DFT results

[PET-OMat-S (machine-learned potential)] delta-Al3Ni2 [P-3m1], (10-10) surface, 7.0 Å film: surface energy per unit area = 2.17 J/m2
[PBEsol] Al3PAs2 [I-4m2], (100) surface, 9.9 Å film: electron affinity (EA) = 4.72 eV
[HSE06@PBE] rock salt PbS(001) surface [Fm3̄m], 11.7-Å-thick slab: calculated bandgap energy = 1.54 eV; vs lab value: bulk PbS (Fm-3m): band gap 0.41 eV (bulk)
[PBE] 2H-SiC [P63mc], (10-10) surface, 10.7 Å film, hydrogen-capped: electron affinity (EA) = 2.23 eV
[HSE06] RuY₃(010) surface [Pnma], 13.6-Å-thick slab: electron work function = 2.73 eV
[PBEsol] Co₃Pd [P6̄m2]: DOS within ~0.4 eV of E_F = 0.991 states/eV per atom, spin polarization near the Fermi level = -59.94 %, maximum local spin moment = 1.720 μ_B
[MACE-MPA-0 (machine-learned potential)] FeB-type BTi(001) surface, 4.5-Å-thick slab: surface energy per unit area = 3.03 J/m2
[PBE0@PBE] Bi2Sb2SeS5, sheet: calculated bandgap energy = 1.91 eV
[rSCAN] cadmoselite (CdSe), Bi_Se defect, sublattice concentration 1/18: total spin moment m_s of the cell = 1 μ_B, maximum local spin moment = 0.273 μ_B
[r2SCAN+rVV10] stishovite (O₂Si), neutral v_O defect, 24-atom cell, Si-rich growth conditions (remark: doubtful: it includes the strain energy of another functional's geometry): defect formation energy = 2.60 eV
[r²SCAN] HgY [Pm3̄m], neutral v_Hg defect, 32-atom supercell: average displacement of first-nearest-neighbor atoms away from the defect site = -0.037 angstrom, max. displacement of host atoms = 0.073 angstrom
[LDA] CaMoO₄(001) surface [I4₁/a], 8.3-Å-thick slab: ionization energy = 7.67 eV
[PBE] Ca6SnPbO2 [Fm-3m]: energy of mixing ΔE_mix (reference states: Ca₃PbO and Ca₃SnO, both in space group Pm3̄m) = 0.320 meV/atom
[PBE] InPt₄Sb(010) surface [C2/m], 4.0-Å-thick slab (remark: doubtful: it includes the strain energy of another functional's geometry): surface energy per unit area = 1.39 J/m2
[LDA] RuPt [P-6m2], neutral N interstitial, 36-atom cell, Pt-rich (remark: doubtful: it includes the strain energy of another functional's geometry): defect formation energy = -0.31 eV
[PBEsol] Au₂P₂Pb [Cmcm]: cell volume per atom = 20.6 Å³ per atom; vs lab value: volume 20.64 Å³/atom (diffraction)
[PET-OMat-S (machine-learned potential)] AgAl₂Cu₂Ni [P4mm], Au_Ni defect, sublattice concentration 1/4: substitutional energy = 0.39 eV
[r²SCAN] Al₃AsP₂(112̄0) surface [P3m1], 5.9-Å-thick slab (remark: doubtful: it includes the strain energy of another functional's geometry): surface energy per unit area = 1.03 J/m2
[PET-OMAD-S (machine-learned potential)] NNbTa [P3m1], neutral Cᵢ defect, 27-atom host supercell, chemical potentials taken from the elemental phases: defect formation energy = -0.52 eV
[r2SCAN+rVV10] GeSSe [P3m1], sheet, 4 layers (remark: doubtful): electron affinity (EA) = 6.30 eV
[PBEsol] CdO₄Zn₃ [Amm2] (remark: doubtful: the gap is so narrow that the bands may be inverted): hole eff. mass (directional harmonic avg.) = 0.188 mₑ
[SCAN] NbSe₂ [P6₃/mmc], free-standing 2D crystal, 1L: electron work function = 5.61 eV; vs lab value: NbSe2 (P63/mmc): work function 5.9 eV
[PBE] Sc3AlGa2N6 [C2/m], neutral Ga vacancy, 36-atom cell, from the pure elements: defect formation energy = 5.13 eV
[r²SCAN] Ge₂SbScTe₅ [P3m1] (remark: doubtful: it includes the strain energy of another functional's geometry): E_form = -0.43 eV per atom
[HSE06@PBE] chalcopyrite AsGa₂P(110) surface, 17.7-Å-thick slab: ionization energy = 5.47 eV
[r²SCAN] Pt2GeSi [Pm], In substituting for Ge (site 4 of 4), 1 in 8: substitutional energy = -0.29 eV
[PET-OMAD-S (machine-learned potential)] GePd₄Si [C2/m] (remark: doubtful): isotropic shear modulus μ (Hill approximation) = 27.64 GPa, E_Hill = 78.45 GPa, ν_VRH = 0.419, longitudinal wave speed c_L in a polycrystal = 4.603 km s⁻¹, transverse sound velocity v_t of the polycrystalline aggregate = 1.717 km s⁻¹, elastic-constant Debye temperature T_D = 232.5 K
[PBE] CaCl₃Cs [Cmmm], Y_Ca defect, -1.5% biaxial strain in the (110) plane (indexed on the ordered cell), 16.7% Y doping: total spin moment m_s of the cell = 1 μ_B, maximum local spin moment = 0.328 μ_B
[r²SCAN] LaYAl2O6 [R32], Hf substituting for Y, 1 in 4: total spin moment m_s of the cell = 1 μ_B, maximum local spin moment = 0.506 μ_B
[PBEsol] AgAlCu(100) surface [Imm2], 4.5-Å-thick slab: electron work function = 4.38 eV
[PBE] TeO2 [P212121], (010) surface, 7.4 Å film: ionization energy = 5.14 eV
[rev-vdW-DF2] PdPtTe₂ [R3m], neutral Pt_Te defect (next to 3 Pd), 28-atom host supercell, chemical potentials taken from the elemental phases: defect formation energy = 1.83 eV